## hexagonal Pt5Rh (space group P-62m)
HSE06 results
remark: doubtful
density of states within about 0.2 eV of the Fermi level: 0.818 states/eV per atom

## tetragonal InGaB2N4 (space group I-42m), +1.6% [001] uniaxial strain, lateral dimensions fixed
r2SCAN results
calculated smallest direct gap: 2.190 eV

## tetragonal Mg5SSe4 (space group I4/mmm), (001) in-plane biaxial strain of +1.5%, no out-of-plane cell relaxation
r2SCAN results
remark: without LO-TO splitting
top optical phonon: 327 cm⁻¹

## monoclinic LuBrI2 (space group P2_1/m)
r²SCAN+D3(BJ) results
lowest optical phonon at the zone centre (negative if imaginary): 30.15 cm⁻¹

## delafossite copper indium oxide (space group R-3m)
PBEsol results
volume: 13.7 Å³ per atom
experimental value: volume = 13.60 Å³/atom (diffraction)

## CaAsPN4 (space group Cc)
r2SCAN results
lattice constant a: 7.139 Å
lattice constant b: 11.90 Å
lattice constant c: 5.368 Å
density: 3.794 g/cm³
mean distance to the nearest neighbour: 1.776 Å
β of the conventional cell: 129.1 °

## L12 TiIr3 (space group Pm-3m), under 2 GPa
PBEsol results
volume: 14.0 Å³ per atom
experimental value: TiIr3 (Pm-3m) at ambient pressure: volume = 14.36 Å³/atom (diffraction)

## Cs3LaSc2S6 (space group Cm)
r2SCAN results
density: 4.017 g/cm³
mean distance to the nearest neighbour: 2.848 Å
lattice constant a: 6.966 Å
lattice constant b: 12.06 Å
lattice constant c: 8.398 Å
β of the conventional cell: 106.1 °

## triclinic YAlIn2F8 (space group P-1)
LDA results
mean electron mass: 0.52 electron masses

## orthorhombic Ca3MgO4 (space group Cmmm), +1.6% [001] uniaxial strain, lateral dimensions fixed
DD-RSH-CAM results
calculated smallest direct gap: 7.201 eV

## tetragonal Pt2CoAl3 (space group P4/mmm), +1.5% [110] uniaxial strain, lateral dimensions fixed
AM05 results
density of states within about 0.2 eV of the Fermi level: 0.576 states/eV per atom

## trigonal GaB2As3 (space group P3m1), at the lattice parameters of GaB2P3
HSE06 results
remark: doubtful
calculated band gap: 0.24 eV